Computed values

With r2SCAN+SOC, we obtain for Ca2MgAg4Ga3 [P-4m2] a V/N of 21.1 A^3/atom.
Calculations on YLuNi2In4 [Amm2] with hybrid DFT (HSE06) yield a formation energy of -0.53 eV/atom.
Calculations on Hf₄Ni₃Au [Pm, No. 6] with DFT (PBEsol) yield a formation energy of -0.48 eV/atom.
With DFT (r2SCAN), we obtain for Ta₂MoAs₆ [C222, No. 21] a V/N of 17.4 A^3/atom.
With PET-OMAD-S (machine-learned potential), we obtain for ZrTaN2 [Pmma] a lowest q = 0 optical phonon frequency ν_opt (minus sign if imaginary) of 112.1 1/cm.
With hybrid DFT (HSE06), we obtain for Ba2Au6Tl5Pb [Pm] a DOS near EF (about ±0.4 eV) of 0.317 states/eV per atom.
With LAK, we obtain for Ca2RhZnO6 [C2/m] (at 2.5 GPa) a largest single-site spin moment (m_max) of 1.456 Bohr magnetons.
Calculations on hexagonal ZrO with DFT (PBEsol) yield a V/N of 12.6 A^3/atom. Measurements on ZrO (Fm-3m) find a volume of 12.33 Å³/atom (diffraction).
Calculations on HfTiZr₂Ni₂Si₆ [Cm, No. 8] with hybrid DFT (HSE06) yield a theoretical band gap of 0.00 eV.
Calculations on CsRbK₂Sr₄Bi₄ [I4mm, No. 107] (+1.6% (001) biaxial strain) with MN15-L yield an absorption edge at α = 10 μm⁻¹ of 1.633 eV, a R(589 nm) of 43.89 %, a real part of the complex refractive index at 589 nm of 3.962, an optical constant k at λ = 589 nm of 1.903, a real part of the complex refractive index at 193 nm of 0.899 and an optical constant k at λ = 193 nm of 0.837.
Calculations on TiVO4 [Pmc21] with BLYP yield a DOS near EF (about ±0.4 eV) of 0.215 states/eV per atom, a spin polarisation near the Fermi level of 76.83 % and a largest single-site spin moment (m_max) of 0.976 Bohr magnetons.
With DFT (r2SCAN), we obtain for TiNb₂Mo₄ [R3m, No. 160] a DOS near EF (about ±0.2 eV) of 1.004 states/eV per atom.
Calculations on Mg3PN3 [P63/mmc] (at 4.5 GPa) with hybrid DFT (HSE06) yield a theoretical band gap of 0.00 eV.
Calculations on C16H4Br4N4 [P-1] (+2.4% biaxial strain in the (100) plane) with HSE06+D3 yield a theoretical band gap of 2.35 eV.
With DFT (r2SCAN), we obtain for ScTa₂In₃ [Cmmm, No. 65] a ρ of 10.30 g cm⁻³, an average nearest-neighbor distance of 2.944 Å, a lattice constant a of 4.298 Å, a length of lattice vector b of 12.59 Å, a c-axis length of 4.476 Å and a mean bond length between the Ta site and its 12 nearest neighbours of 3.045 Å.
With CHGNet 0.3.0 (machine-learned potential), we obtain for Ca₂PtAu [Amm2, No. 38] (+2.4% [100] uniaxial strain) a V/N of 24.7 A^3/atom.